First-principles data

According to hybrid DFT (HSE06), F5FeLi [C2/c] has a computed band gap of 3.19 eV. At the DFT (r2SCAN) level, Bi2(AsO5)(OH) [Cm] shows a computed band gap of 2.75 eV. According to r2SCAN+rVV10, PdS4Sn [P2/m] has a hole mass (at 3° from c) of 0.33 m_e, a hole mass (at 3° from the normal to the bc plane) of 2.1 m_e and a hole mass (along b) of 2.4 m_e. At the r2SCAN+rVV10 level, Y3SbP [Pnma] shows a plasma frequency of 1.74 eV, a rms Fermi velocity of 2.32 ×10⁵ m/s, a resistivity times mean free path of 40.0 ×10⁻¹⁶ Ω m², a lowest plasma frequency of 1.23 eV, a highest plasma frequency of 2.18 eV and a resistivity times mean free path along best axis of 28.4 ×10⁻¹⁶ Ω m². At the DFT (r2SCAN) level, GeLaZn [I4_1md] shows a mean Bader basin volume (La) of 23.6 Å³, a mean Bader basin volume (Zn) of 19.5 Å³ and a mean Bader basin volume (Ge) of 26.2 Å³. At the DFT (r2SCAN) level, TaPdPt6 [P4/mmm] shows a formation energy of -0.47 eV/atom. At the r2SCAN+rVV10 level, AsCsMg4Sb2 [P4/mmm] shows a nearest neighbours (Mg–Sb) of 2.79 Å, a nearest neighbours (Mg–As) of 2.85 Å and a nearest neighbours (Cs–Sb) of 4.02 Å. According to DFT (r2SCAN), V5Ge3C [P63/mcm] has a nearest neighbours (V–C) of 2.06 Å and a nearest neighbours (V–Ge) of 2.53 Å. According to DFT (r2SCAN), Ga15In2Mg2 [R-3m] has a field gradient Vzz (Mg) of 0.68 ×10²¹ V/m², a field gradient's asymmetry (Mg) of 0.00, a quadrupole coupling size (Mg) of 3.28 MHz, a highest NQR line (Mg) of 0.985 MHz, a field gradient Vzz (In) of 4.03 ×10²¹ V/m² and a field gradient's asymmetry (In) of 0.00. At the DFT (r2SCAN) level, In3Mg5 [Cmmm] shows a width of hyperbolic range of 0.00 eV and a mean interband ε2 from 800 to 2500 nm of 52. At the r2SCAN+U+rVV10 shifted to the HSE06 gap level, Br6KMgV [C2/c] shows a computed onset above band gap of 0.07 eV, an onset of direct absorption at 10 per μm of 4.57 eV, a direct absorption at 589 nm of 0.00 per μm and an efficiency of an ideal solar cell 0.5 μm thick by direct absorption of 6.7 %. According to r2SCAN+U, Co2O4Pa [Imma] has an effective density of valence states at 300 K of 2.6e+20 per cm³, a distance to the next valence band of its spin of 0.03 eV and a distance to the valence top of the other spin of 0.90 eV. At the r2SCAN+rVV10 level, TiGeSe4 [Cmc21] shows a hole mass (along c) of 0.33 m_e, a hole mass (along b) of 0.85 m_e and a hole mass (along a) of 1.1 m_e. At the r2SCAN+rVV10 level, BiCaSc [I4/mmm] shows a wavelength (dip in reflectance) of 670 nm and a reflectance (dip in reflectance) of 27 %. At the r2SCAN+U level, NbO4V [C2/m] shows a largest spin moment within a sphere of 1.47 μB. At the DFT (r2SCAN) level, La5O24Y11 [P1] shows a bulk modulus of 136 GPa. According to r2SCAN+rVV10, Rb2PdSnBr6 [Fm-3m] has an electrons per atom (filled shells, Rb 4p) of 6.0, a band centre from the Fermi level (filled shells, Rb 4p) of -11.21 eV, an electrons per atom (filled shells, Pd 4d) of 9.0, a band centre from the Fermi level (filled shells, Pd 4d) of -2.47 eV, an electrons per atom (filled shells, Sn 5s) of 1.7 and a band centre from the Fermi level (filled shells, Sn 5s) of -6.34 eV. At the DFT (r2SCAN) level, Y3Mg3N [Fd-3m] shows an elastic constant (C11) of 134 GPa, an elastic constant (C12) of 29.0 GPa and an elastic constant (C44) of 35.7 GPa. According to r2SCAN+rVV10, the 121Sb Mössbauer spectrum of BiLa4N2Sb2 [C2/m] has an isomer shift against InSb (Sb) of 0.23 mm/s, a quadrupole coupling (Sb) of 7.86 mm/s, a field gradient Vzz (Sb) of -17.9 ×10²¹ V/m² and a field gradient's asymmetry (Sb) of 0.49. At the r2SCAN shifted to the HSE06 gap level, GdYS2F2 [P4mm] shows a refractive index at 589 nm (across c) of 2.52 and a refractive index at 589 nm (along c) of 2.28. At the DFT (r2SCAN) level, Ag2Pt2Sr5 [Cmce] shows a volume of 30.6 Å³/atom. At the DFT (r2SCAN) level, MnNbPd2 [P4/mmm] shows a magnetic moment of 0.46 μB/atom. According to DFT (r2SCAN), ScZnAl2 [Cmcm] has a permittivity at 633 nm (ε1) of -2.0 and a permittivity at 633 nm (ε2) of 28. According to DFT (r2SCAN), Co3PTa2 [P6_3/mmc] has a mean Bader charge (Ta) of 1.13 e, a mean Bader charge (Co) of -0.45 e and a mean Bader charge (P) of -0.91 e. At the DFT (r2SCAN) level, P4SSc5 [I4/m] shows an interband ε2 (3 eV) of 11 and an interband ε2 (5 eV) of 9.0. According to hybrid DFT (HSE06), cobaltkieserite (CoSO4·H2O) has a sizes of the largest moments within atomic spheres (Co) of 2.65 μB. At the DFT (r2SCAN) level, BaPtIn2Sn [I4mm] shows a formation energy of -0.74 eV/atom. As measured, RbCl (Fm-3m) has a shear modulus of 7.69 GPa (rock salt, 300 K, Hill average of single-crystal elastic constants, resonance), a Young's modulus of 21 GPa (cubic, polycrystal, 293 K), a Poisson's ratio of 0.268 (298.15 K), a density of 2800 kg/m³ (cubic, 298 K) and a bulk modulus of 15.6 GPa (ultrasonic). At the r2SCAN+rVV10 level, B1 rubidium chloride shows a shear modulus of 8.7 GPa, a Young's modulus of 22.6 GPa, a Poisson ratio of 0.30, a density of 2.86 g/cm³, a hydrostatic bulk modulus of 18.6 GPa and a universal anisotropy index of 3.7. At the DFT (r2SCAN) level, LaYSeS [R3m] shows a formation energy of -2.25 eV/atom. At the r2SCAN+rVV10 level, Rb3Ce2MgSe6 [C2/m] shows a mean Bader basin volume (Rb) of 28.4 Å³, a mean Bader basin volume (Ce) of 20.3 Å³, a mean Bader basin volume (Mg) of 6.8 Å³ and a mean Bader basin volume (Se) of 39.1 Å³. According to r2SCAN+rVV10, AcCsMnTe3 [P2_1/m] has a mean Bader charge (Cs) of 0.79 e, a mean Bader charge (Mn) of 0.90 e, a mean Bader charge (Ac) of 1.91 e and a mean Bader charge (Te) of -1.20 e. At the r2SCAN+U level, Co3Cs4F10 [P-1] shows a Curie temperature of 17 K, a mean field temperature of 67 K and a Curie Weiss temperature of -23 K.